Calculations on the (100) face of Zn$_2$Mg$_3$O$_5$ in #12 (12.8 Å film) with DFT (LDA) (remark: doubtful: the gap is so narrow that the bands may be crossed or inverted) yield a computed band gap E$_g$ of 0.09 eV.
With DFT-PBE, we obtain for CuPt-ordered AlGaAs$_2$ in #160 a computed band gap E$_g$ of 0.84 eV.
Calculations on Mo$_3$W$_2$NbS$_6$Se$_6$ in #189 with GFN1-xTB (tight binding) yield a computed band gap E$_g$ of 0.00 eV.
With PBE+D3(BJ), we obtain for AlGaSbP in #156 a computed band gap E$_g$ of 0.00 eV.
Calculations on Au$_3$Pd$_2$ in #12 with DFT-PBEsol yield a computed band gap E$_g$ of 0.00 eV.
With DFT (LDA), we obtain for the (11$\bar{2}$0) face of PdFe in #166 (8.0 Å film) a computed band gap E$_g$ of 0.00 eV.
Calculations on the (0001) surface of alpha-quartz SiO2 in P3221 (7.3 Å film) with DFT (LDA) yield a computed band gap E$_g$ of 3.72 eV. Measurements on bulk SiO2 (quartz, P3121) find a band gap of 9.0 eV (approximate).
Calculations on In5B2AlP8 in Pm with HSE06@PBE yield a computed band gap E$_g$ of 0.87 eV.
Calculations on a 2D sheet of Bi$_3$SbTe$_6$ in #8 (1 layer) with HSE06@PBE yield a computed band gap E$_g$ of 1.36 eV.
With DFT-PBE, we obtain for the (110) face of zircon-type ScPO$_4$ in #141 (4.7 Å film) a computed band gap E$_g$ of 4.04 eV. As measured, bulk ScPO4 (I41/amd) has a band gap of 7.2 eV.
With HSE06@PBE, we obtain for SnZr$_3$Si$_4$S$_2$O$_{14}$ in #6 a computed band gap E$_g$ of 3.13 eV.
Calculations on GeSiO$_4$ in #47 with DFT-HSE06 yield a computed band gap E$_g$ of 5.00 eV.
With HSEsol, we obtain for β-Sn$_3$N$_4$ in #176 a computed band gap E$_g$ of 1.31 eV. Experimentally, Sn3N4 (Fd-3m) has a band gap of 1.6 eV (powder, soft X-ray absorption and emission spectroscopy).
With DFT-PBEsol, we obtain for the (100) face of ZrHfO$_4$ in #59 (7.1 Å film) a computed band gap E$_g$ of 3.54 eV.
With DFT (LDA), we obtain for the (100) face of AlYO$_3$ in #62 (8.0 Å film) a computed band gap E$_g$ of 3.49 eV.
With PW91, we obtain for hcp Mg in #194 a computed band gap E$_g$ of 0.00 eV. Measurements on Mg (P63/mmc) find a band gap of 0 eV (hex, a metal, no gap).